KAuS3 [C2/c], (001) slab, 13.8 Å film by AM05 => EA 2.73 eV
BaPdO3 [P63mc], (10-10) slab, 14.7 Å film by HISS => ionisation energy 5.70 eV
inverse trirutile Cr2TeO6, (001) slab, 13.7 Å film by HSE06 => ionisation energy 8.32 eV
Mg4Au3Cu [R-3m], (11-20) slab, 11.4 Å film by HSE06 => vacuum work function 4.01 eV
Rb3KZn2Ge2 [Pm], Rb-site Ba (site 3 of 3), 1 in 12 by r²SCAN => theoretical largest gap near EF 0.519 eV, theoretical energy separation between the highest filled and lowest empty states 0.000 eV
hexagonal Mn3Sn [P63/mmc] by HISS => density of electronic states g(E) within roughly 0.4 eV on either side of the Fermi level 0.439 states/eV per atom, DOS spin polarization near EF -58.96 %, maximum site-projected spin moment 4.260 Bohr magnetons; vs expt.: ordered moment 3 μB (hexagonal, AB-stacked breathing kagome, for Mn, neutron diffraction)
BiSeI [P21/m], 2D slab, 1 layer by HSE06+D3 => electron effective mass 0.24 m_0
Zr4RhCu3 [R-3m] by SOGGA => density of electronic states g(E) within roughly 0.4 eV on either side of the Fermi level 0.882 states/eV per atom